Crystal & Symmetry & System & Method & Remark & Result & measured \\
\hline
orthorhombic ordered Sn$_{0.5}$Si$_{0.5}$O$_{2}$ & C222$_{1}$ & - & HSE06 & - & calculated E$_{gap}$ 4.75 eV & - \\
orthorhombic MnRuP$_{2}$ & Pmc2$_{1}$ & (010) facet, 12.2 Å thick film & r2SCAN+rVV10 & - & average DOS within approximately ±0.2 eV of the Fermi level 0.571 states/eV per atom; spin polarization near E$_{F}$ -18.19 %; largest local spin magnetic moment μ$_{spin}$ 2.348 Bohr magnetons & - \\
monoclinic Hf$_{2}$VS$_{4}$Se$_{2}$ & Cm & ultrathin sheet, 1 layer thick & LDA & doubtful: it includes the strain energy of another functional's geometry & formation energy -1.29 eV atom⁻¹ & - \\
Heusler TiCo2Sn & Fm-3m & neutral Sn-on-Ti antisite, 32-atom cell & r2SCAN+rVV10 & - & net μ$_{spin}$ per cell 16 Bohr magnetons; largest local spin magnetic moment μ$_{spin}$ 1.247 Bohr magnetons & - \\
rhombohedral ordered PbS$_{0.5}$Se$_{0.5}$ & R$\bar{3}$m & (11$\bar{2}$0) facet, 8.5 Å thick film & r2SCAN & - & electron affinity (EA) 3.35 eV & - \\
rhombohedral Cu$_{6}$Hg$_{3}$As$_{4}$S$_{12}$ & R3 & neutral missing arsenic atom (site 2 of 2), 25-atom cell, μ$_{i}$ = μ$_{i}$(pure element) & PBE & doubtful: it includes the strain energy of another functional's geometry & ΔE$_{f}$ 1.22 eV & - \\
tetragonal Ag$_{2}$CuNiIn$_{8}$ & P422 & - & LDA & - & average DOS within approximately ±0.4 eV of the Fermi level 0.391 states/eV per atom & - \\
orthorhombic ZnAsS & Pnma & (010) facet, 3.7 Å thick film & r2SCAN & - & surface energy per unit area 0.34 J m-2 & - \\
WMoSi4 & - & (100) film, about 8 Å thick ({001} on the underlying tetragonal axes) & LDA & - & average DOS within approximately ±0.2 eV of the Fermi level 0.571 states/eV per atom & - \\
WMoS4 & Cm & sheet, 2 layers & r2SCAN+D3(BJ) & doubtful & ionisation energy 5.52 eV & - \\
orthorhombic ordered Zr$_{0.25}$Ti$_{0.75}$O$_{2}$ & Cmmm & - & PBE & doubtful: it includes the strain energy of another functional's geometry & formation energy -3.06 eV atom⁻¹ & - \\
CdAs & Pbca & (010) surface, 11.7 Å film & PBEsol & - & ionisation energy 4.67 eV & - \\
Al2GaAs3 & Imm2 & (010) surface, 18.3 Å film & SCAN & doubtful: it includes the strain energy of another functional's geometry & surface energy per unit area 0.90 J m-2 & - \\
rhombohedral PdNiSi$_{4}$ & R$\bar{3}$m & (11$\bar{2}$0) facet, 5.9 Å thick film & PBEsol & - & surface energy per unit area 1.27 J m-2 & - \\
orthorhombic TaTiSi$_{2}$ & Pmc2$_{1}$ & (010) facet, 5.0 Å thick film & PBEsol & - & density of states at the Fermi level 1.048 states/eV per atom & - \\
trigonal SnSSe & P3m1 & neutral fluorine interstitial, 24 atoms per supercell & PBE+D3(BJ) & - & largest displacement magnitude among host-lattice atoms 0.699 Å & - \\
rhombohedral B$_{2}$AsSb & R3m & (11$\bar{2}$0) facet, 5.3 Å thick film & PET-OMAD-S (machine-learned potential) & - & surface energy per unit area 1.27 J m-2 & - \\
tetragonal Ti$_{2}$ReB$_{2}$ & P4/mbm & fluorine incorporated on the boron sublattice, x_F = 25% & r2SCAN & - & average DOS within approximately ±0.4 eV of the Fermi level 0.266 states/eV per atom & - \\
hexagonal vanadium diboride & - & (11$\bar{2}$0) facet, 4.5 Å thick film & PBE & - & average DOS within approximately ±0.2 eV of the Fermi level 0.514 states/eV per atom & - \\
orthorhombic ordered Mg$_{0.125}$Zn$_{0.875}$O & Amm2 & neutral missing zinc atom (site 2 of 4), 32-atom cell, μ$_{i}$ = μ$_{i}$(pure element) & MACE-MPA-0 (machine-learned potential) & - & ΔE$_{f}$ 4.56 eV & - \\
orthorhombic ordered NbAs$_{0.5}$P$_{0.5}$ & Imm2 & silicon incorporated on the arsenic sublattice, 1-in-9 replacement & r2SCAN & doubtful & ΔE$_{sub}$ 1.00 eV & - \\
monoclinic Ga$_{5}$AlP$_{2}$As$_{4}$ & Pm & neutral phosphorus-on-arsenic antisite defect (site 3 of 4), 24 atoms per supercell & HSE06@PBE & - & calculated widest gap in the density of states around E$_{F}$ 1.845 eV; calculated gap between the highest occupied and lowest unoccupied levels 1.845 eV & - \\
monoclinic LiAg$_{3}$Cl$_{4}$ & C2/m & (100) facet, 19.1 Å thick film & PET-OMat-S+D3(BJ) (machine-learned potential) & - & surface energy per unit area 0.50 J m-2 & - \\
B1 cadmium selenide & - & (110) facet, 8.0 Å thick film & r2SCAN & - & ionisation energy 5.25 eV & CdSe (phase not stated): ionisation energy 6.62 eV (single crystal, (110) face, 1x1 surface) \\
CdZrSb2 & P3m1 & Cu substituting for Cd, 25% Cu & PBE & - & a-axis lattice constant 4.741 Å; unit-cell edge length c 6.068 Å; average nearest-neighbor distance at the 4-coordinate dopant site 2.699 Å; relative change in volume per atom -3.839 % & - \\
monoclinic NbSe$_{2}$Br$_{2}$ & C2/m & - & PBE+D3(BJ) & - & a-axis lattice constant 6.603 Å; lattice parameter b 11.68 Å; unit-cell edge length c 7.010 Å; density ρ 5.428 g/cm³; ⟨d$_{NN}$⟩ 2.543 Å; interaxial angle β in the conventional cell 111.6 deg & a = 6.662, b = 11.677, c = 7.083 Å (293 K, X-ray diffraction, on the paper's own axes) \\
rhombohedral LiAlPI & R3m & (11$\bar{2}$0) facet, 4.2 Å thick film & LDA & doubtful: the cells may differ in a second way, such as a distortion that only some of them made, so their differences needn't come from the stated change & ionisation energy 5.48 eV & - \\
tetragonal ordered Sn$_{0.5}$Ge$_{0.5}$O$_{2}$ & P$\bar{4}$2$_{1}$m & (100) facet, 9.3 Å thick film & LDA & - & electron affinity (EA) 7.01 eV & - \\
orthorhombic NiSi (nickel monosilicide) & Pmmn & (010) facet, 4.9 Å thick film & LDA (VWN) & doubtful: it includes the strain energy of another functional's geometry & surface energy per unit area 2.07 J m-2 & - \\
monoclinic ordered Hf$_{0.5}$Ti$_{0.5}$Se$_{2}$ & C2/m & ultrathin sheet, 3 monolayers & r2SCAN+D3(BJ) & - & ⟨d$_{NN}$⟩ 2.583 Å; out-of-plane distance between the outermost atoms 15.39 Å; average spacing between adjacent layers 6.131 Å & - \\
trigonal GeSi$_{3}$C$_{3}$Sn & P3m1 & - & LDA & - & formation energy 0.32 eV atom⁻¹ & - \\
orthorhombic PtNiGeSi & Pmn2$_{1}$ & - & PBE & - & average DOS within approximately ±0.2 eV of the Fermi level 0.270 states/eV per atom & - \\